Co4Gd2Sr2Ba4O15 (space group Cc) was studied in r2SCAN+U (remark: the magnetic order is undecided), where its largest atomic moment equals 6.86 μB and its magnetisation equals 0.18 T.
In15ZrAs16 (space group I-42m) was studied in r2SCAN+rVV10 (remark: the magnetic order is undecided), where its largest atomic moment equals 0.39 μB, its magnetisation equals 0.01 T, its size of the spin polarisation at Fermi level equals 86 % and its lead of parallel spins over the best other order equals 0.0 meV per magnetic atom.
Within r2SCAN+rVV10, Ti4NaTe8 (space group R-3m) (remark: the magnetic order is undecided) is found to have a largest atomic moment of 0.41 μB, a magnetisation of 0.04 T, a size of the spin polarisation at Fermi level of 54 % and a lead of parallel spins over the best other order of 0.0 meV per magnetic atom.
Ga2Co5Fe (space group I4/mmm) was studied in r2SCAN+rVV10, where its largest atomic moment equals 3.03 μB, its magnetisation equals 1.38 T, its size of the spin polarisation at Fermi level equals 21 % and its lead of parallel spins over the best other order equals 23 meV per magnetic atom.
Within r²SCAN, Co10Ba3O17 (space group R-3m) is found to have a largest atomic moment of 2.67 μB, a magnetisation of 0.00 T and a size of the spin polarisation at Fermi level of 1 %.
MnSmSi2 (space group Cmcm) was studied in r²SCAN (remark: 4f moments left out), where its largest atomic moment equals 3.10 μB, its magnetisation equals 0.00 T, its size of the spin polarisation at Fermi level equals 0.00 % and its lead of parallel spins over the best other order equals -44 meV per magnetic atom. When it is measured, the saturation moment per atom is 0.475 μB (powder, 4.2 K, magnetisation extrapolated to infinite field).
Fe8Hf3Mg (space group R3m) was studied in PBEsol, where its largest atomic moment equals 1.72 μB, its magnetisation equals 0.84 T, its size of the spin polarisation at Fermi level equals 24 % and its lead of parallel spins over the best other order equals 41 meV per magnetic atom.
MoBe15O16 (space group Cm) was studied in r²SCAN, where its largest atomic moment equals 1.98 μB, its magnetisation equals 0.20 T and its lead of parallel spins over the best other order equals 263 meV per magnetic atom.
Within r2SCAN+U, FeKPO4 (space group P21/c) is found to have a largest atomic moment of 3.38 μB, a magnetisation of 0.00 T and a lead of parallel spins over the best other order of -7 meV per magnetic atom.
Within r²SCAN, Co5SiB2 (space group I4/mcm) (remark: the magnetic order is undecided) is found to have a largest atomic moment of 1.25 μB, a magnetisation of 0.86 T, a size of the spin polarisation at Fermi level of 3 % and a lead of parallel spins over the best other order of 2 meV per magnetic atom.
Within r²SCAN, inverse Heusler Fe2CoSi (space group F-43m) is found to have a largest atomic moment of 2.81 μB, a magnetisation of 1.42 T, a size of the spin polarisation at Fermi level of 15 % and a lead of parallel spins over the best other order of 127 meV per magnetic atom. Experimentally, it has a saturation moment per atom of 1.22 μB (polycrystal, 5 K, SQUID magnetometry at 5 T).
Within r²SCAN, TiMnSi2 (space group Pbam) is found to have a largest atomic moment of 1.83 μB, a magnetisation of 0.00 T, a size of the spin polarisation at Fermi level of 0.00 % and a lead of parallel spins over the best other order of -21 meV per magnetic atom.
Sr7Ti6Ir2VO24 (space group P1) was studied in HSE06 (remark: the magnetic order is undecided), where its largest atomic moment equals 1.54 μB, its magnetisation equals 0.02 T and its lead of parallel spins over the best other order equals 0.0 meV per magnetic atom.
Ba7LuCu24O32 (space group Fmmm) was studied in r2SCAN+U (remark: the magnetic order is undecided), where its largest atomic moment equals 0.62 μB, its magnetisation equals 0.00 T and its size of the spin polarisation at Fermi level equals 0.00 %.
MnNiP2O7 (space group C2) was studied in r2SCAN+U, where its largest atomic moment equals 4.24 μB, its magnetisation equals 0.00 T and its lead of parallel spins over the best other order equals -3 meV per magnetic atom.
Within r2SCAN+rVV10, V5RbSe8 (space group C2/m) (remark: the magnetic order is undecided) is found to have a largest atomic moment of 1.83 μB, a magnetisation of 0.08 T, a size of the spin polarisation at Fermi level of 79 % and a lead of parallel spins over the best other order of -6 meV per magnetic atom.